DFT results

[DFT (PBEsol)] Hf2GaSb3 [P-4m2]: resistivity ρ at 300 K = 27 μΩ·cm
[r2SCAN, of the electrons alone, at long wavelengths] Bi2GeTe4 [R-3m, #166]: refr. index = 5.064, n_max − n_min = 1.255
[at 1550 nm, r2SCAN carried to HSE06's gap by Miller's rule] NaNbS6 [Cc]: second-order nonlinear coefficient d at 1550 nm for identically polarised fields, maximised over direction = 9.04 pm/V, orientationally averaged second-order non-linear coefficient d for a 1550 nm pump = 5.70 pm/V, squared phase-matched non-linear coefficient over refractive index cubed at 1550 nm = 2.90 pm²/V², maximum phase-matched effective nonlinear coefficient at 1550 nm = 5.72 pm/V
[DFT (r2SCAN)] Yb7Au3 [P63mc]: volumetric mass density = 10.52 g/cm^3, decomposition energy (negative if stable) = 0 meV per atom, E_coh per atom = 3.10 eV/atom, DOS at the Fermi level = 0.84 per eV per atom
[r2SCAN, with a core hole] TiH2Se3 [P21, #4], element: Se: average Se 3d5/2 core-electron binding energy (CEBE) in the core-hole approach = 53.98 eV, site-to-site spread in Se 3d5/2 binding energy (max − min) = 2.08 eV
[r2SCAN+rVV10] Ag3IBr3Cl [C2/m, #12]: volumetric mass density = 5.69 g/cm^3, decomposition energy (negative if stable) = 47 meV per atom, E_coh per atom = 2.45 eV/atom
[DFT (r2SCAN)] ZnH2C4O6 [C2, #5]: calculated VBM–CBM gap = 5.4 eV
[DFT (r2SCAN)] full-Heusler Pd2HfSn: bandwidth of hyperbolic dispersion = 0.00 eV, C* (CIE L*C*h) = 12, CIE L* = 75, red–green coordinate a* = 1, color coordinate b* = 12, smallest eigenvalue of the plasma frequency tensor = 4.34 eV
[hybrid DFT (HSE06)] AgP8I [P-1, #2]: calculated VBM–CBM gap = 1.4 eV
[DFT (r2SCAN)] YBiTe3 [R3m, #160]: volumetric mass density = 6.33 g/cm^3, decomposition energy (negative if stable) = 29 meV per atom, E_coh per atom = 3.60 eV/atom [observed: YBiTe3 (Bi2Te2S type, R-3m): density = 6.7 g/cm³ (X-ray density)]
[hybrid DFT (HSE06)] chalcopyrite CuBS2: calculated VBM–CBM gap = 2.7 eV [observed: optical gap = 3.61 eV (at an unstated temperature, by diffuse reflectance, on a powder)]
[hybrid DFT (HSE06)] MgGa2Te4 [I-4, #82]: calculated minimum direct band gap = 2.43 eV
[hybrid DFT (HSE06)] Sr3Zn3As4 [I-43d, #220]: calculated minimum direct band gap = 1.08 eV
[r2SCAN+rVV10] Mg9Se8I2 [P-3m1, #164]: formation energy = -1.4 eV/atom
[DFT (r2SCAN)] MgTaN2 [R-3m]: volumetric mass density = 9.31 g/cm^3, decomposition energy (negative if stable) = 94 meV per atom, DOS at the Fermi level = 0.25 per eV per atom
[DFT (r2SCAN)] InSCl [Pmmn, #59]: ε_∞ (r2SCAN) = 4.97
[hybrid DFT (HSE06)] smithsonite (ZnCO3) [R-3c]: magnetic moment per atom = 0.0 μB per atom
[optB86b-vdW] (HF)2(NOF3) [Pm, #6]: magnetic moment per atom = 0.0 μB per atom
[DFT (r2SCAN)] Mg5Ga3 [P-31m, #162]: mean interband contribution to Im ε between 800 and 2500 nm = 69.1, ⟨σ_abs⟩/V over the 700–1350 nm band for a small sphere in H₂O = 1.7 μm² per μm³, ⟨σ_abs⟩/V over the 400–700 nm band for a small sphere in H₂O = 6.9 μm² per μm³
[HSE06+D3] Zr3Po3Cl14 [P2, #3]: calculated minimum direct band gap = 1.93 eV, volumetric mass density = 4.07 g/cm^3
[hybrid DFT (HSE06)] TlBiO2 [Pmm2]: calculated minimum direct band gap = 1.89 eV, volumetric mass density = 8.28 g/cm^3, decomposition energy (negative if stable) = 43 meV per atom
[DFT (r2SCAN)] CsAl3O5 [C2/c, #15]: formation energy = -3.0 eV/atom
[anisotropic Eliashberg theory in PBEsol] TlB6 [Pm-3m, #221]: critical temperature within the anisotropic Migdal–Eliashberg formalism = 5.3 K
[DFT (r2SCAN)] theta-Al2O3: total (electronic + ionic) dielectric constant = 8 [observed: Al2O3 (phase not stated): static permittivity = 10 (approximate)]
[r2SCAN, of the electrons alone, at long wavelengths] NaTiO(BO3) [Pnma, #62]: refr. index = 1.958, n_max − n_min = 0.445
[DFT (r2SCAN)] Ga4Al2O9 [C2/m]: electron effective mass = 0.32 m0
[DFT (r2SCAN)] α-MnSe [Fm-3m]: atomic volume = 20 A^3/atom [observed: volume = 20.66 Å³/atom (diffraction)]
[r2SCAN+rVV10] PdAsSe [C2/c, #15]: magnetic moment per atom = 0.0 μB per atom
[r2SCAN, from the Fermi surface] NaW4O8 [I4/m, #87]: ⟨ω_p⟩ = 1.72 eV
[r2SCAN+rVV10] LaGa2 [P6/mmm, #191]: calculated VBM–CBM gap = 0.0 eV [observed: band gap = 0 eV (a metal, no gap)]
[DFT (r2SCAN)] NaBiTi2O6 [R-3, #148]: formation energy = -2.6 eV/atom
[DFT (r2SCAN)] BaPtAl2 [Cmcm]: bandwidth of hyperbolic dispersion = 0.00 eV, C* (CIE L*C*h) = 13, CIE L* = 74, red–green coordinate a* = 1, color coordinate b* = 13, smallest eigenvalue of the plasma frequency tensor = 2.50 eV